DFT results

CaCrO3 (Pnma), double counting: following, kelvin: 600; PBEsol+DMFT at 600 K; magnetic-ion contribution to the states at the poorer edge of that gap: 0.0 %
CuGd3O6 (#2); DFT-r2SCAN (remark: the crystal is unstable); reaction energy for O2 evolution: 1.00 eV per molecule
F5Fr2OTa (#11); r2SCAN+rVV10; total magnetic moment per atom: 0.00 Bohr magnetons per atom
BeGa2O4 (#11), spin polarization neglected; r2SCAN+U; volume per atom: 11.2 Å3/atom
CeNi2Ge2 (I4/mmm); DFT-r2SCAN; total magnetic moment per atom: 0.00 Bohr magnetons per atom
CoSiZr (#62); DFT-r2SCAN; largest local moment: 0.84 Bohr magnetons; Js: 0.21 T; abs(P(EF)): 15 %; FM stabilisation energy against the most favourable competing order: 4 meV per magnetic atom
Be2Ir3Lu (#191); DFT-PBE; volume per atom: 14.4 Å3/atom
NaGeO(AsO4) (Pnma); DFT-r2SCAN; volume per atom: 11.5 Å3/atom
Pd4Si4Y3 (#71); DFT-r2SCAN; volume per atom: 17.8 Å3/atom
ZrCuIn (F-43m); DFT-PBE; mass per unit volume: 7.37 g/cm3; formation energy with respect to competing phases: 26 meV/atom; cohesive energy: 4.25 eV/atom; N(EF): 0.058 per eV per atom
As3H4MnNS6 (#146); DFT-r2SCAN; computed electronic band gap: 1.97 eV [experiment: band gap 2.08 eV (optical absorption edge)]
F2FeK2O4S (#11); r2SCAN+U; enthalpy of formation: -2.24 eV/atom
Sn2O3 (tin sesquioxide) (#12); DFT-PBE; computed direct band gap: 2.47 eV
B4H4S6 (#1); r2SCAN+D4; volume per atom: 17.7 Å3/atom
S12Sc4Sn3 (#10); DFT-r2SCAN; enthalpy of formation: -1.34 eV/atom
Ba3Bi2O9Te (#5); DFT-r2SCAN; high-frequency dielectric constant ε∞ (r2SCAN): 5.02
Mn3Se4Tl2 (#72); DFT-r2SCAN; largest local moment: 4.07 Bohr magnetons; Js: 0.00 T; FM stabilisation energy against the most favourable competing order: -284 meV per magnetic atom
Sr2CdTeO6 (P21/c); DD-r2SCANH with spin-orbit coupling; excess of the smallest direct bandgap over the fundamental bandgap at the DD-r2SCANH level: 0.03 eV
Co7PdN2 (P4/mmm); DFT-r2SCAN; largest local moment: 2.09 Bohr magnetons; Js: 1.37 T; abs(P(EF)): 69 %; FM stabilisation energy against the most favourable competing order: 90 meV per magnetic atom
GeSb4Sr4 (#218); DFT-r2SCAN; mass per unit volume: 4.77 g/cm3; formation energy with respect to competing phases: 19 meV/atom; cohesive energy: 3.38 eV/atom
CoF6Tl (#225); r2SCAN+U; mass per unit volume: 4.67 g/cm3
ClO7Rb2 (#44); DFT-r2SCAN (remark: the magnetic order is undecided); largest local moment: 0.31 Bohr magnetons; Js: 0.07 T; FM stabilisation energy against the most favourable competing order: 0.0 meV per magnetic atom
CoTa2O6 (cobalt tantalate) (#70); a learned potential, on a structure that the potential relaxed and DFT didn't; volume after relaxation with a machine-learning interatomic potential instead of DFT: 12.50 Å3/atom; energy of formation ΔEf from a machine-learned interatomic potential at the geometry optimized with that potential rather than DFT: -2.697 eV/atom; energy relative to competing phases from a machine-learning potential, on a geometry optimized with the potential but not with DFT: 39 meV/atom [experiment: CoTa2O6 (P42/mnm): volume 11.43 Å³/atom (diffraction)]
BeCo2O4 (Fd-3m); DFT-r2SCAN; shear modulus: 145 GPa; Young's modulus (Y): 364 GPa